r2SCAN meta-GGA run on cubic PtZn3 [Pm-3m] finished: volume per atom = 14.0 Å^3/atom
r2SCAN+U run on rhombohedral ZnNiO3 [R-3] finished: volume per atom = 9.4 Å^3/atom
r2SCAN meta-GGA run on trigonal LaYCu2Sn2 [P3m1] finished: volume per atom = 23.2 Å^3/atom
r2SCAN meta-GGA run on rhombohedral CsAu3In6 [R-3m] finished: volume per atom = 28.9 Å^3/atom
r2SCAN+rVV10 run on monoclinic NdBN2 [P2_1] finished: volume per atom = 12.4 Å^3/atom
r2SCAN+U run on monoclinic BaCo(SO4)2 [C2/m] finished: volume per atom = 13.9 Å^3/atom
r2SCAN meta-GGA run on rhombohedral ZnHfN2 [R-3m] finished: volume per atom = 13.8 Å^3/atom
r2SCAN+rVV10 run on monoclinic Sr3Ge2N2 [P2_1/m] finished: volume per atom = 22.0 Å^3/atom [expt.: volume = 22.34 Å³/atom (diffraction)]
r2SCAN+rVV10 run on trigonal LiCu2Bi8Sb [P-3m1] finished: volume per atom = 29.0 Å^3/atom
r2SCAN meta-GGA run on cubic Co12Pt17 [I-43m] finished: volume per atom = 13.7 Å^3/atom
r2SCAN+rVV10 run on δ-germanium(IV) sulfide finished: volume per atom = 23.9 Å^3/atom [expt.: GeS2 (I-42d): volume = 22.88 Å³/atom (diffraction)]
r2SCAN meta-GGA run on ThC2 [I4/mmm] finished: volume per atom = 15.4 Å^3/atom [expt.: ThC2 (C2/c): volume = 14.69 Å³/atom (diffraction)]
r2SCAN+rVV10 run on YRu3B2 [P6/mmm] finished: volume per atom = 13.0 Å^3/atom [expt.: volume = 13.13 Å³/atom (diffraction)]
r2SCAN meta-GGA run on hexagonal YCu4Zn [P-6m2] finished: volume per atom = 14.9 Å^3/atom
r2SCAN meta-GGA run on cubic uranium dodecaboride [Fm-3m] finished: volume per atom = 8.0 Å^3/atom [expt.: volume = 8.01 Å³/atom (diffraction)]
r2SCAN meta-GGA run on hexagonal RbMo3Te3 [P6_3/m] finished: volume per atom = 28.7 Å^3/atom
r2SCAN meta-GGA run on tetragonal ScPt2Zn [I4/mmm] finished: volume per atom = 15.6 Å^3/atom
DFT (PBEsol) run on cubic Ta3V2WC [Fd-3m] finished: volume per atom = 14.3 Å^3/atom
rev-vdW-DF2 run on monoclinic BeB2CN4 [Cm] finished: volume per atom = 9.0 Å^3/atom
r2SCAN meta-GGA run on rhombohedral Zr6Ti2Re [R-3] finished: volume per atom = 21.1 Å^3/atom
DFT (PBEsol) run on RhPt [P2/m] finished: volume per atom = 14.3 Å^3/atom
vdW-DF-cx run on monoclinic IrTe4 [P2/m] finished: volume per atom = 27.5 Å^3/atom
r2SCAN+rVV10 run on tetragonal AgGaSi2P4 [I-4] finished: volume per atom = 19.4 Å^3/atom
optB86b-vdW run on rhombohedral Bi4Te2S [R-3m] finished: volume per atom = 32.5 Å^3/atom
r2SCAN+rVV10 run on hexagonal Ti3Os3Si2P [P-62m] finished: volume per atom = 14.1 Å^3/atom
r2SCAN meta-GGA run on InAlS3 [P61] finished: volume per atom = 23.8 Å^3/atom
r2SCAN meta-GGA run on tetragonal Y5Ir2Si [I4/mcm] finished: volume per atom = 24.0 Å^3/atom
r2SCAN+rVV10 run on BaGeSe2 [P1] finished: volume per atom = 29.2 Å^3/atom
r2SCAN+rVV10 run on monoclinic Ga19P7Se13 [Cm] finished: volume per atom = 22.9 Å^3/atom
r2SCAN meta-GGA run on tetragonal ordered In0.25Ga0.25Al0.5S [I422] finished: volume per atom = 22.2 Å^3/atom
r2SCAN meta-GGA run on tetragonal Na4Ag3Al10Si4 [I4/mmm] finished: volume per atom = 19.7 Å^3/atom
r2SCAN+rVV10 run on tetragonal Co2AlGe2 [P4/nmm] finished: volume per atom = 13.4 Å^3/atom